Relaxed structures from a DFT study of interstitial Ni in LiTaO3 (R3c)

They can include metastable forms and reference structures, such as a clean host or a free molecule. Learned potentials proposed many of the starting structures, and made any amorphous part.

A periodic cell (Li16NiO48Ta16, charge +3, net moment 3 μB), relaxed in DD-RSH-CAM with forces of up to 0.10 eV/Å left:
81
Lattice="5.1374 -8.8982 0 -5.1374 -8.8982 0 -5.1374 -2.9661 -9.201" pbc="T T T"
Ta -7.645 -10.364 -8.539
Ta -2.623 -10.341 -8.533
Ta -5.157 -6.008 -8.539
Ta -5.146 -14.83 -8.354
O -4.213 -19.435 -7.551
O -4.453 -4.43 -7.556
O -1.593 -15.056 -7.501
O -4.529 -13.293 -7.45
O -1.61 -11.718 -7.54
O -6.719 -11.641 -7.494
O -4.21 -10.614 -7.52
O -1.971 -8.885 -7.51
O -7.095 -8.839 -7.524
O -4.117 -7.233 -7.514
O -4.122 -16.119 -7.437
O -6.767 -15.069 -7.44
Li -5.155 -17.72 -6.965
Li -2.628 -13.401 -6.953
Li -7.646 -13.37 -6.922
Li -5.146 -8.901 -6.875
Ta 0.009 -11.87 -6.564
Ta -2.528 -16.359 -6.177
Ta -5.126 -11.808 -6.176
Ta -2.629 -7.441 -6.177
O -3.552 -17.596 -5.165
O -3.126 -14.752 -5.226
O -6.198 -13.13 -5.218
O -3.539 -12.074 -5.164
O -5.758 -10.314 -5.204
O -3.596 -8.727 -5.197
O -0.945 -7.713 -5.22
O -6.059 -7.647 -5.202
O -3.182 -5.915 -5.177
O -3.631 -3.175 -5.154
O -0.926 -13.06 -5.139
O -0.567 -10.461 -5.136
Li -5.136 -14.827 -4.75
Li -7.686 -10.376 -4.642
Li -2.594 -10.376 -4.617
Li -5.135 -5.959 -4.621
Ta -2.618 -13.401 -3.909
Ni -0.008 -11.867 -3.92
Ta -5.146 -8.896 -3.862
Ta -0.028 -8.841 -3.908
Ta -2.503 -4.466 -3.908
O 0.842 -13.367 -2.957
O -1.748 -11.83 -2.951
O -1.637 -18.055 -2.9
O -1.572 -14.618 -2.896
O -4.201 -13.557 -2.899
O 0.884 -10.376 -2.94
O -4.099 -10.175 -2.893
O -1.609 -9.122 -2.901
O 0.63 -7.382 -2.901
O -4.549 -7.336 -2.912
O -1.579 -5.755 -2.894
O -1.963 -2.939 -2.909
Li -2.546 -16.35 -2.317
Li -5.13 -11.823 -2.33
Li -2.619 -7.425 -2.327
Li 0.004 -11.859 -1.68
Ta -0.03 -14.813 -1.57
Ta -2.54 -10.378 -1.571
Ta 2.56 -10.418 -1.571
Ta 0.002 -5.94 -1.608
O -3.575 -11.685 -0.654
O 1.949 -8.855 -0.657
O -3.508 -6.15 -0.654
O -1.018 -16.108 -0.625
O -3.16 -8.854 -0.627
O -0.995 -7.228 -0.606
O 1.619 -6.153 -0.611
O -0.62 -4.424 -0.612
O -0.955 -1.733 -0.623
O -0.588 -13.297 -0.548
O 1.543 -11.656 -0.542
O -0.951 -10.633 -0.543
Li -5.133 -8.908 -0.497
Li 2.519 -13.35 -0.001
Li -2.541 -13.323 -0.006
Li 0.018 -8.943 0

A periodic cell (Li16NiO48Ta16), relaxed in DD-RSH-CAM with forces of up to 0.14 eV/Å left:
81
Lattice="5.1374 -8.8982 0 -5.1374 -8.8982 0 -5.1374 -2.9661 -9.201" pbc="T T T"
Li -2.546 -7.437 -9.169
Li 0.005 -11.893 -9.064
Ta -7.673 -10.38 -8.535
Ta -5.152 -14.823 -8.437
Ta -2.537 -10.375 -8.434
Ta -5.079 -5.913 -8.443
O -1.944 -8.774 -7.563
O -4.121 -16.095 -7.49
O -1.621 -15.067 -7.521
O -6.766 -15.017 -7.479
O -4.515 -13.275 -7.49
O -1.516 -11.643 -7.476
O -4.12 -7.228 -7.48
O -4.564 -4.393 -7.471
O -4.105 -19.482 -7.4
O -6.692 -11.625 -7.423
O -4.144 -10.595 -7.45
O -7.083 -8.905 -7.416
Li -5.132 -17.751 -6.917
Li -2.51 -13.315 -6.896
Li -5.099 -8.904 -6.852
Li -2.628 -4.416 -6.905
Ta -2.541 -16.252 -6.191
Ta -2.549 -7.454 -6.162
Ta -5.097 -11.889 -6.145
Ta -0.007 -11.722 -6.053
Li -7.589 -10.232 -5.824
O -0.917 -10.123 -5.414
O -3.614 -17.528 -5.265
O -3.372 -3.296 -5.334
O -3.131 -14.732 -5.208
O -3.487 -12.067 -5.158
O -5.733 -10.325 -5.213
O -3.595 -8.682 -5.187
O -6.099 -7.635 -5.156
O -0.94 -7.581 -5.191
O -3.183 -5.912 -5.185
O -6.063 -13.178 -5.118
O -0.966 -13.077 -5.133
Li 0.023 -14.814 -4.553
Li -2.649 -10.318 -4.58
Li 0.093 -6.018 -4.529
Ta -0.016 -8.999 -3.982
Ni 1.481 -11.126 -3.933
Ta -2.506 -4.595 -3.885
Ta -2.548 -13.336 -3.846
Ta -5.187 -8.915 -3.841
O -1.536 -14.634 -2.875
O -4.174 -13.59 -2.891
O 0.979 -13.629 -2.905
O -4.135 -10.199 -2.891
O -1.644 -9.172 -2.93
O -4.512 -7.391 -2.88
O 0.576 -7.376 -2.936
O -1.553 -5.808 -2.861
O -2.085 -2.935 -2.88
O -1.607 -17.996 -2.806
O -1.945 -11.838 -2.836
O 0.953 -10.033 -2.632
Li -2.547 -7.483 -2.386
Li 2.518 -7.432 -2.297
Li 0.006 -2.999 -2.23
Li -0.078 -11.95 -2.081
Ta 0.023 -14.856 -1.566
Ta -2.553 -10.376 -1.583
Ta 0.06 -5.981 -1.58
Ta 2.613 -10.365 -1.475
O -0.565 -13.285 -0.606
O -3.558 -11.665 -0.574
O -0.946 -10.605 -0.576
O -3.177 -8.85 -0.58
O -0.962 -7.255 -0.554
O 1.673 -6.193 -0.621
O -3.478 -6.141 -0.567
O -0.571 -4.429 -0.622
O -0.891 -1.71 -0.579
O -0.953 -16.113 -0.547
O 1.582 -11.651 -0.537
O 2.003 -8.847 -0.509
Li 0.057 -8.921 -0.001
Li -2.522 -4.405 -0.017

A periodic cell (Li16NiO48Ta16), relaxed in DD-RSH-CAM with forces of up to 0.17 eV/Å left:
81
Lattice="5.1374 -8.8982 0 -5.1374 -8.8982 0 -5.1374 -2.9661 -9.201" pbc="T T T"
Li -2.543 -7.438 -9.162
Li -0.002 -11.895 -9.083
Ta -7.67 -10.38 -8.541
Ta -5.091 -5.925 -8.456
Ta -5.152 -14.827 -8.434
Ta -2.541 -10.374 -8.44
O -4.125 -16.102 -7.481
O -1.622 -15.077 -7.517
O -6.769 -15.024 -7.48
O -4.515 -13.279 -7.489
O -1.514 -11.656 -7.483
O -4.146 -10.594 -7.452
O -1.94 -8.784 -7.548
O -4.122 -7.227 -7.481
O -4.566 -4.39 -7.495
O -4.107 -19.488 -7.416
O -6.688 -11.625 -7.43
O -7.085 -8.91 -7.413
Li -5.127 -17.762 -6.901
Li -2.512 -13.325 -6.897
Li -2.629 -4.424 -6.922
Li -5.098 -8.907 -6.849
Ta -2.544 -16.262 -6.185
Ta -2.555 -7.451 -6.155
Ta -5.093 -11.891 -6.148
Ta -0.008 -11.765 -6.102
Li -7.58 -10.244 -5.829
O -0.856 -10.171 -5.373
O -3.377 -3.33 -5.375
O -3.607 -17.547 -5.249
O -3.132 -14.738 -5.203
O -3.483 -12.067 -5.162
O -5.73 -10.326 -5.215
O -3.592 -8.689 -5.185
O -6.097 -7.639 -5.156
O -0.942 -7.58 -5.185
O -3.182 -5.919 -5.182
O -6.062 -13.171 -5.122
O -0.969 -13.097 -5.146
Li -2.633 -10.32 -4.585
Li 0.09 -6.007 -4.531
Li -5.111 -5.923 -4.549
Ni 1.481 -11.101 -3.934
Ta -0.019 -8.953 -3.947
Ta -2.514 -4.567 -3.891
Ta -2.544 -13.331 -3.848
Ta -5.185 -8.918 -3.838
O -1.538 -14.632 -2.875
O -4.172 -13.578 -2.89
O 0.971 -13.624 -2.912
O -4.136 -10.2 -2.889
O -1.657 -9.153 -2.923
O -4.515 -7.392 -2.878
O 0.591 -7.344 -2.943
O -1.556 -5.79 -2.86
O -2.056 -2.944 -2.861
O -1.611 -17.995 -2.809
O -1.936 -11.833 -2.842
O 0.918 -9.986 -2.576
Li -2.555 -7.467 -2.389
Li 2.522 -7.428 -2.291
Li 0.017 -2.998 -2.218
Li -0.079 -11.945 -2.074
Ta 0.025 -14.852 -1.568
Ta -2.554 -10.377 -1.585
Ta 0.054 -5.962 -1.58
Ta 2.598 -10.37 -1.49
O -0.567 -13.284 -0.606
O -3.564 -11.669 -0.579
O -0.954 -10.606 -0.569
O -3.175 -8.851 -0.581
O -0.958 -7.25 -0.563
O 1.667 -6.182 -0.614
O -3.475 -6.137 -0.571
O -0.578 -4.419 -0.62
O -0.906 -1.716 -0.579
O -0.955 -16.105 -0.547
O 1.574 -11.654 -0.537
O 2.014 -8.843 -0.5
Li 0.063 -8.921 -0.002
Li -2.528 -4.401 -0.019
